With DFT (PBEsol), we obtain for cubic FePd7 (No. 225) (+2.25% equibiaxial strain in (110), other strain components zero) a magnetic moment of 0.66 Bohr magnetons per atom.
Calculations on rhombohedral V2Se3SH2 (No. 160) with DFT-LDA (remark: doubtful: it includes the strain energy of another functional's geometry) yield a formation energy from the elements of -0.75 eV per atom.
Calculations on rhombohedral Ge2SiC (No. 160) with r2SCAN meta-GGA yield a formation energy from the elements of 0.43 eV per atom.
Measurements on HgSe (F-43m) find a highest zone-centre phonon of 133 cm⁻¹ (90 K, Raman scattering). With MACE-MPA-0+D3(BJ) (machine-learned potential), we obtain for zinc-blende HgSe (F-43m) (remark: without LO-TO splitting) a highest optical phonon frequency at Γ of 116 cm^-1.
With N12-SX, we obtain for hexagonal CuBiO2 (No. 194) (remark: doubtful: the result may have an error that comes from the set-up or the analysis) a median optical excitation energy of 6.954 eV.
With DFT-LDA, we obtain for monoclinic CsNa2TaSe3O (No. 8) (pressurized to 2 GPa) a reciprocal of the direction-averaged inverse hole effective mass of 1.030 mₑ.
With DFT (PBEsol), we obtain for Tl2VI5Br (I4mm) a formation energy from the elements of -0.70 eV per atom.
Calculations on SrZrTeO6 (P312) with QSGW yield a computed minimum direct band gap of 6.427 eV.